DFT results

Within DFT-LDA, ordered NbAl0.5Ga0.5 (space group C2/c) (remark: doubtful: it includes the strain energy of another functional's geometry) is found to have a ΔE relative to the P2/c configuration of 2.341 meV atom⁻¹.
Within DFT (PBEsol), Ta2Mn3Al (space group Cmmm) is found to have a lattice parameter a of 4.191 Å, a b-axis length of 12.63 Å, a length of lattice vector c of 3.031 Å, a mass density of 11.46 g/cm³, a mean nearest-neighbor separation of 2.563 Å and a minimum first-shell coordination distance d_min of Al of 2.586 Å.
Within PET-OMat-S (machine-learned potential), Sc3AgZn2 (space group P-3m1) is found to have a lowest optical phonon frequency at Γ (imaginary shown as negative) of 77.55 1/cm.
Within PET-OMAD-S (machine-learned potential), WCoRu3 (space group Cm) (-0.5% uniaxial strain along [001]) is found to have a volume of 13.2 Å³/atom.
Ca2Au4Zn3Ga (space group P-4m2) was studied in vdW-DF-C09 (remark: doubtful: it includes the strain energy of another functional's geometry), where its formation energy per atom equals -0.46 eV atom⁻¹.
Pt2NiAl3 (space group P-4m2) was studied in EAM (force field), where its volume equals 16.2 Å³/atom.
Within PET-OMAD-S (machine-learned potential), AgCu3S2 (space group R-3m) is found to have a volume of 15.3 Å³/atom.
Zn2SnPbW2O12 (space group P-3) was studied in M11, where its calculated smallest valence-to-conduction band gap at the same k-point equals 8.090 eV.
Within MACE-MPA-0 (machine-learned potential), SiP (space group Pnnm) (at 8 GPa) is found to have a volume of 16.5 Å³/atom. Experimentally, SiP (Cmc21) at ambient pressure has a volume of 20.64 Å³/atom (293 K, diffraction).
C2H3CuClN (space group P21/m) (on the lattice of C2H3AuClN) was studied in r2SCAN+D3(BJ), where its strong-absorption onset (α = 10 μm⁻¹) equals 3.622 eV, its reflectivity at 589 nm equals 9.513 %, its n(589 nm) equals 1.892, its imaginary refractive index (589 nm) equals 0.000, its n(193 nm) equals 1.778 and its imaginary refractive index (193 nm) equals 0.241.
SnY4S7 (space group P-3m1) (at 1.5 GPa) was studied in B3PW91, where its calculated band gap Eg equals 2.49 eV.
Within DFT (PBEsol), Al2SSeTe (space group P1) (P1 order with 62% unlike pairs) (remark: doubtful: it relaxed to a cell whose proportions differ from the given one's by over 8%) is found to have an imaginary refractive index (193 nm) of 2.198 and an orientationally averaged refractive index in the long-wavelength limit of 2.572.